1. B4 zinc oxide, at p = 8 GPa: PBE+D3 volume 12 Å³ per atom [measured: ZnO (P63mc) at ambient pressure: volume 11.90 Å³/atom (298 K, diffraction)]
2. B2AsSb (R3m), -1.5% strain applied along the [0001] axis: PBEsol mean electron effective mass 0.30 electron masses
3. TaWMoC2 (R3m): r2SCAN+SOC density of states within about 0.2 eV of the Fermi level 0.500 states/eV per atom
4. ZrPtGe (F-43m), +1% (111) biaxial strain: MACE-MPA-0 (machine-learned potential) volume 20 Å³ per atom [measured: unstrained ZrPtGe (Pnma): volume 16.91 Å³/atom (295 K, diffraction)]